DFT results

RuPt [P4/mmm] by vdW-DF-cx -> volume 14 Å³ per atom
PdCu₂ [C2/m], uniaxially strained by +2.4% along [100] by MEAM (force field) -> volume 12 Å³ per atom
TiGa [Cmcm] by DFT-PBEsol -> volume 16 Å³ per atom
CsK₂P [Fm3̄m] by BEEF-vdW -> volume 36 Å³ per atom
Hf3VAl2C2 [P3m1] by DFT-PBEsol -> volume 15 Å³ per atom
Lu₂GaAl₂N₅ [I4̄m2] by DFT-PBEsol -> volume 13 Å³ per atom
hexagonal Fe₃Sn, -1.2% (0001) biaxial strain by DFT-PBEsol -> volume 13 Å³ per atom [experimental value: unstrained Fe3Sn (P63/mmc): volume 13.98 Å³/atom (diffraction)]
LaPO₄ [I4₁/a] by r2SCAN+D3(BJ)-ATM -> volume 12 Å³ per atom [experimental value: LaPO4 (P21/c): volume 12.74 Å³/atom (diffraction)]